Sc3IrZn2 [P4/mmm]; r2SCAN-L; calculated band gap 0.00 eV
cubic AuRh₇ [Fm3̄m]; r2SCAN; density of states within about 0.2 eV of the Fermi level 1.594 states/eV per atom
cubic NaBaTiBiO₆ [F4̄3m], (001) biaxial strain, ε_∥ = +1%, ε_⊥ = 0; PBEsol (remark: doubtful); electron effective mass 0.35 m_e
monoclinic Y₂S₂Se [C2/m]; HSE06; calculated band gap 2.24 eV
TiNi5Cu2 [I4/mmm], +0.8% biaxial strain in the (001) plane; PBEsol; volume 11.1 Å³/atom
cubic Zn₄GeSb₃ [Pm3̄m]; MN12-SX; calculated band gap 0.00 eV
Ag3InP2O8 [C2/m], -1.5% biaxial strain in the (001) plane; r2SCAN; calculated smallest direct gap 2.028 eV
monoclinic Li₃Cu₇ [C2/m]; PET-MAD-S 1.6 (machine-learned potential); bulk modulus 91 GPa
tetragonal MgInSnBi [P4mm]; PBEsol; volume 26.2 Å³/atom
hexagonal La₂FeCuGe₂ [P6̄m2]; PET-OMat-S (machine-learned potential); volume 22.1 Å³/atom
trigonal CoIn₄Cu₅ [P3m1]; LDA (remark: doubtful: it includes the strain energy of another functional's geometry); formation energy 0.37 eV/atom
AuCu [Pm-3m], +2.4% biaxial strain in the (001) plane, other dimensions held; AM05; density of states within about 0.2 eV of the Fermi level 0.306 states/eV per atom; mean Fermi velocity 10.79 10⁵ m/s; energy relative to the unstrained cell 15.76 meV/atom; mean in-plane stress, positive in tension 6.839 GPa
orthorhombic Au₂CuAlTe₄ [Fmm2]; PBEsol; density of states within about 0.4 eV of the Fermi level 0.489 states/eV per atom
triclinic Cu₂InAlS₂TeSe [P1]; PET-MAD-S 1.6 (machine-learned potential); volume 22.6 Å³/atom
C7H6ClNO4S [P-1], -0.5% uniaxial strain along [001]; r2SCAN+D3(BJ); uniaxial stress, positive in tension -0.103 GPa
PbZrO3 [Amm2]; r2SCAN; volume 14.7 Å³/atom [expt.: volume = 14.36 Å³/atom (diffraction)]
hexagonal Ru₇Co₃ [P6̄m2]; PET-OMat-S (machine-learned potential); lowest optical phonon at the zone centre (negative if imaginary) 52.26 cm⁻¹
NaTaO2 [P63/mmc]; MACE-MPA-0 (machine-learned potential); bulk modulus 171 GPa
tetragonal FeAlSn [I4mm], +1.5% biaxial strain parallel to (001); vdW-DF-cx; density of states within about 0.2 eV of the Fermi level 0.198 states/eV per atom; mean Fermi velocity 5.807 10⁵ m/s; spin polarisation near the Fermi level 89.16 %; largest spin moment on one atom 1.178 μB
monoclinic Fe₂Co₂Pd₅Au₃ [Cm]; PBEsol; magnetic moment 0.95 μB/atom
ReRh5Ni2 [I4/mmm]; mBEEF; calculated band gap 0.00 eV
tetragonal IrPdNi₄Ge₄Si₂ [I4mm], +0.8% biaxial strain parallel to (100); MACE-MPA-0 (machine-learned potential); volume 14.1 Å³/atom
grumiplucite (HgBi₂S₄); HSE06; calculated smallest direct gap 2.063 eV [expt.: band gap = 1.41 eV (powder, diffuse reflectance)]
Mn3Ge [P63/mmc], +2.4% uniaxial strain along [1-100], other dimensions held; PBEsol; mean distance to the nearest neighbour 2.484 Å; shortest distance from Mn to its first shell of neighbours 2.447 Å; longest distance from Mn to its first shell of neighbours 2.678 Å
cubic PdIn [Pm3̄m], +3.6% biaxial strain parallel to (110); SCAN; calculated band gap 0.00 eV [expt.: unstrained PdIn (B2, Pm-3m): band gap = 0 eV (a metal, no gap)]
monoclinic NbMnSe₅ [P2₁/m]; PBEsol+DMFT (remark: not the ground state); largest lasting moment of a d shell in the paramagnet 3.541 μB; largest instantaneous moment of a d shell 3.713 μB
Ag4CuIn3 [P2/m]; r2SCAN; density of states within about 0.2 eV of the Fermi level 0.247 states/eV per atom
tetragonal Ta₂Pb [I4/mmm]; HSE06; lowest optical phonon at the zone centre (negative if imaginary) 122.9 cm⁻¹
orthorhombic Zn₃STe₂ [C222]; Stillinger-Weber (force field) (remark: doubtful: it relaxed to a cell whose proportions differ from the given one's by over 8%; without LO-TO splitting); highest zone-center phonon 399 cm-1
monoclinic Sn₂GeSe₃ [C2/m], Immm configuration; r2SCAN; calculated band gap 0.00 eV
orthorhombic Mn₂Al₃Ga₃ [Cmm2]; LDA; density of states within about 0.2 eV of the Fermi level 0.463 states/eV per atom; spin polarisation near the Fermi level -7.71 %; largest spin moment on one atom 1.683 μB
L12 VRh₃, (111) biaxial strain, ε_∥ = +2.4%, ε_⊥ = 0; LDA; density of states within about 0.2 eV of the Fermi level 0.621 states/eV per atom; mean Fermi velocity 4.720 10⁵ m/s; energy relative to the unstrained cell 32.77 meV/atom; mean in-plane stress, positive in tension 15.86 GPa